SrNiSi in P4/nmm, #129 was studied in MACE-MPA-0 (machine-learned potential), where its volume equals 22.8 Å³/atom.

TiRhPdCu in Pmmm was studied in DFT (PBEsol), where its bulk modulus equals 210 GPa.

BaAu2P4 in Fddd, #70 ((010)-plane biaxial strain: +1%) was studied in DFT (PBEsol), where its volume equals 22.1 Å³/atom. When unstrained BaAu2P4 (Fddd) is measured, the volume is 22.54 Å³/atom (293 K, diffraction).

ScSi2 in Cmcm was studied in HSE06 hybrid DFT, where its lowest optical phonon at the zone centre (negative if imaginary) equals 161.0 cm⁻¹.

Within TM, Hf2Si in I4/mcm, #140 (uniaxial strain ε = -2% along [110]) is found to have a volume of 18.0 Å³/atom.

ordered Hg0.2Zn0.8Te in R3m, #160 (P = 2 GPa) was studied in r2SCAN meta-GGA, where its volume equals 28.7 Å³/atom.

Within DFT (PBEsol), ScRhCuSi2 in I-4m2, #119 is found to have a resistivity times mean free path, ρλ (in the basal plane) of 14.01 10⁻¹⁶ Ω m², a resistivity times mean free path, ρλ (along c) of 7.113 10⁻¹⁶ Ω m², a Poisson's ratio (Hill average) of 0.343, a longitudinal speed of sound in a polycrystal of 6.066 km/s, a transverse speed of sound in a polycrystal of 2.966 km/s and an elastic Debye temperature of 404.9 K.

MgZn4Se3Te2 in R3m (-2% biaxial strain in the (0001) plane) was studied in RS-DDH+SOC, where its calculated smallest direct gap equals 1.258 eV.

BaFeZnF6 in P312 was studied in TPSS, where its largest spin moment on one atom equals 3.658 μB.

Within rev-vdW-DF2, Ti2NbZn3 in P4/mmm, #123 (remark: doubtful: it includes the strain energy of another functional's geometry) is found to have an energy of formation of -0.17 eV/atom.

CaGaAlS4 in Cmcm, #63 was studied in DFT (PBEsol), where its mean electronic relative permittivity equals 5.170 and its long-wavelength refractive index (mean over directions) equals 2.274.

ordered Ga0.2Al0.8N in I4/m, #87 was studied in r²SCAN+D4, where its mean electron mass equals 0.47 m_e.

Within DD-r²SCANH+SOC, CsRb2MgBr5 in Immm, #71 ((100)-plane biaxial strain: -1.5%) is found to have a calculated smallest direct gap of 6.810 eV.

RbCl2F in P4/mmm, #123 was studied in DFT (PBEsol), where its lowest optical phonon at the zone centre (negative if imaginary) equals 49.62 cm⁻¹, its mean electronic relative permittivity equals 3.186, its long-wavelength refractive index (mean over directions) equals 1.785 and its birefringence (extraordinary less ordinary index) equals 0.847.

Within DFT-LDA, In2CoNiSb2 in R3m, #160 ((10-10)-plane biaxial strain: -1%) is found to have a density of states within about 0.2 eV of the Fermi level of 0.385 states/eV per atom.

HfPt in Pmma was studied in r2SCAN meta-GGA (remark: without LO-TO splitting), where its top optical phonon equals 145 cm-1.